{"compound": "IrK4O4", "space_group": "I4/m, tetragonal", "method": "r2SCAN+D3(BJ)-ATM", "remark": "doubtful: it includes the strain energy of another functional's geometry", "ΔH_f [eV per atom]": -1.43}
{"compound": "AlIn5P6", "space_group": "P31m", "method": "PBE", "ρ [g/cm^3]": 4.292, "mean NN distance [Å]": 2.494, "unit-cell edge length a [Å]": 7.185, "c [Å]": 6.810, "In–neighbour distance averaged over the 4 closest atoms [Å]": 2.576, "Al–neighbour distance averaged over the 4 closest atoms [Å]": 2.398}
{"compound": "RuPd4AlI2", "space_group": "I4/mmm", "method": "MACE-MPA-0 (machine-learned potential)", "remark": "doubtful: it includes the strain energy of another functional's geometry", "ΔH_f [eV per atom]": -0.31}
{"compound": "AlGaO3", "space_group": "Cm, monoclinic", "system": "substitutional N on the O site (next to 3 Ga), 5.56% N", "method": "PBE", "unit-cell edge length a [Å]": 12.26, "lattice parameter b [Å]": 3.017, "c [Å]": 5.783, "average bond length at the dopant site (3 nearest neighbors) [Å]": 1.926, "lattice volume change on a per-atom basis [%]": 0.825}
{"compound": "Ag", "system": "(001) film, about 10 Å thick", "method": "RPBE", "work function Φ [eV]": 3.99}
{"compound": "ordered LiAl0.5Ga0.5Te2", "space_group": "I-4, tetragonal", "method": "PET-OMat-S (machine-learned potential)", "modulus of rigidity (Hill average) [GPa]": 13.88, "Young's modulus E in the Hill approximation [GPa]": 35.59, "highest zone-center phonon frequency of the computed cell [cm^-1]": 315.6, "LiGaTe2–LiAlTe2 mixing energy (I-42d endmembers as reference) [meV/atom]": 0.188, "Hill-averaged Poisson ratio": 0.282, "polycrystalline longitudinal sound velocity [km s⁻¹]": 3.302}
{"compound": "ZrSiTe", "space_group": "P4/nmm", "system": "(100) surface, 9.2 Å film", "method": "PBEsol", "surface formation energy [J/m2]": 1.61}
{"compound": "L12 Fe3Ge", "experiment": "Fe3Ge (P63/mmc): volume = 12.21 Å³/atom (diffraction)", "method": "PBE", "volume per atom [Å³ per atom]": 12.0}
{"compound": "Sc2GaAlN4", "space_group": "Pm", "method": "PBE", "volume per atom [Å³ per atom]": 12.7}
{"compound": "alpha-cristobalite SiO2", "space_group": "P41212", "system": "(001) surface, 5.2 Å film", "experiment": "SiO2 (amorphous): ionisation energy = 9.4 eV", "method": "LDA", "ionization potential [eV]": 7.87}
{"compound": "ZrSiC2", "space_group": "R3m", "system": "(11-20) surface, 8.2 Å film", "method": "PBEsol", "surface formation energy [J/m2]": 1.47}
{"compound": "AlCu", "space_group": "Pm-3m, cubic", "experiment": "AlCu (C2/m): volume = 14.03 Å³/atom (diffraction)", "method": "PBE", "volume per atom [Å³ per atom]": 13.4}
{"compound": "Al2GaP2As", "space_group": "P3m1", "system": "(11-20) surface, 7.8 Å film", "method": "HSE06@PBE", "E_vac − E_CBM [eV]": 3.94}
{"compound": "CaN2", "space_group": "I4/mmm", "method": "PBEsol", "N(E) within ~0.2 eV of E_F [states/eV per atom]": 0.430, "average Fermi velocity [10⁵ m/s]": 5.646}
{"compound": "B2 cobalt monoaluminide", "space_group": "Pm-3m, cubic", "system": "substitutional Ru on the Co site, 6.25% Ru", "method": "PBE", "unit-cell edge length a [Å]": 2.864, "average bond length at the dopant site (8 nearest neighbors) [Å]": 2.506, "lattice volume change on a per-atom basis [%]": 1.255}
{"compound": "Hf2CO", "space_group": "R-3m, rhombohedral", "method": "PBEsol", "remark": "without LO-TO splitting", "maximum zone-center phonon frequency (no LO-TO splitting) [cm^-1]": 675}